Compound  Symmetry  Case  Functional  Average volume per atom [Å³/atom]  measured
Ga2AlN2As  P3m1, #156  -  PET-MAD-S 1.6 (machine-learned potential)  14.2  -
Ce2AgAuGe2  P3m1, #156  -  MACE-MPA-0 (machine-learned potential)  22.8  -
B2 TaRu  Pm-3m  at 3 GPa  PBEsol  15.3  TaRu (Pm-3m) at ambient pressure: volume 16.19 Å³/atom (diffraction)
C8H26Al2N4  P-1, #2  at p = 3 GPa  rVV10  7.1  -
Au2CdSiS3Se  Cm, #8  -  HSE06  23.3  -
Be2Zn5S7  R3m, #160  -  PET-OMAD-S (machine-learned potential)  17.8  -
Cs2Na3Br5  C2/m  -  PET-MAD-S 1.6+D3(BJ) (machine-learned potential)  34.0  -
SiH4  C2/c  at 2 GPa  r2SCAN+rVV10  9.8  -
corundum-type In2O3  R-3c, #167  -3% strain applied along the [1-100] axis  PET-MAD-S 1.6+D3(BJ) (machine-learned potential)  12.5  unstrained In2O3 (R-3c): volume 12.61 Å³/atom (diffraction)
ordered TaPdGe0.5Si0.5  Pmc2_1, #26  -  PBEsol  15.1  -
C6H4BBrO2  C2/c, #15  -  rVV10  11.6  volume 12.09 Å³/atom (120 K, diffraction)
ordered Sn0.5Ge0.5Se  R-3m, #166  -  PBEsol  23.8  -